With PBE, we obtain for tetragonal BaTiO3 [P4mm] (-2.4% biaxial strain in the (110) plane) a volume of 13 Å³ per atom. As measured, unstrained BaTiO3 (P4mm) has a volume of 12.86 Å³/atom (diffraction). Calculations on B2 AlCo (+2.25% uniaxial strain parallel to [001]) with PET-MAD-S 1.6 (machine-learned potential) yield a volume of 11 Å³ per atom. Calculations on NbTaLi₂O₆ [P4mm] with SevenNet-l3i5+D3(BJ) (machine-learned potential) yield a volume of 13 Å³ per atom. With PET-OMat-S (machine-learned potential), we obtain for Zn₈Cu₅ [I4̄3m] (-0.5% equibiaxial strain in (001)) a volume of 13 Å³ per atom. When unstrained Zn8Cu5 (I-43m) is measured, the volume is 13.46 Å³/atom (diffraction). With MACE-MPA-0 (machine-learned potential), we obtain for rutile-type MnF₂ a volume of 14 Å³ per atom. Experiment gives MnF2 (P42/mnm) a volume of 13.10 Å³/atom (diffraction). With PBEsol, we obtain for Ru₂CaSrO₆ [I4̄2m] (+2% equibiaxial strain in (001)) a volume of 12 Å³ per atom. With rigid-ion Morse (force field), we obtain for SnSiO4 [P2] a volume of 16 Å³ per atom. With PET-MAD-S 1.6 (machine-learned potential), we obtain for Ge9Si [R3m] a volume of 23 Å³ per atom. Calculations on CuO [P42/mmc] with optB88-vdW yield a volume of 11 Å³ per atom. Measurements on CuO (C2/c) find a volume of 10.13 Å³/atom (diffraction). Calculations on FeVSi [F4̄3m] with PET-OMat-S (machine-learned potential) yield a volume of 14 Å³ per atom. Calculations on TaAgK₂S₄ [Fddd] with r2SCAN yield a volume of 28 Å³ per atom. In experiments on TaAgK2S4 (Fddd), the volume is 27.69 Å³/atom (diffraction). Calculations on Al₄Fe₂Be₅ [C2/m] (+2.4% equibiaxial strain in (001)) with PBE yield a volume of 12 Å³ per atom. Calculations on NbTiO₄ [P2₁] with PBE yield a volume of 12 Å³ per atom. With MACE-MPA-0 (machine-learned potential), we obtain for layered alpha-AlLiO₂ a volume of 8 Å³ per atom. Experimentally, AlLiO2 (P41212) has a volume of 10.43 Å³/atom (345 K, diffraction). Calculations on Ti₃Nb₂N₅ [I4/mmm] (+1% uniaxial strain parallel to [100]) with PET-OMat-S (machine-learned potential) yield a volume of 10 Å³ per atom. With r2SCAN, we obtain for NiPt₃Ge₂Si₂ [Pm] (+2.4% uniaxial strain parallel to [001]) a volume of 15 Å³ per atom. Calculations on BPS₄ [I222] (+2.4% equibiaxial strain in (001)) with PBEsol+D3 yield a volume of 21 Å³ per atom. As measured, unstrained BPS4 (I222) has a volume of 22.15 Å³/atom (diffraction). Calculations on Ti4CoNi3Si4 [Pm] with PBEsol yield a volume of 13 Å³ per atom. With PBE, we obtain for Tl₈CoDy₂ [P4/mmm] a volume of 26 Å³ per atom. With PBE, we obtain for AuNaTe [P4/nmm] a volume of 26 Å³ per atom. Experimentally, AuNaTe (P63/mmc) has a volume of 25.54 Å³/atom (diffraction). With MACE-MPA-0 (machine-learned potential), we obtain for TaVO₄ [Cmmm] a volume of 12 Å³ per atom. Calculations on AlGa₃B₂N₆ [Cm] (under 4 GPa pressure) with PET-OMAD-S (machine-learned potential) yield a volume of 9 Å³ per atom. With MACE-MPA-0 (machine-learned potential), we obtain for CsNaClI [P4/mmm] a volume of 45 Å³ per atom. With PBE, we obtain for Ga2AlP2As [P3m1] a volume of 22 Å³ per atom.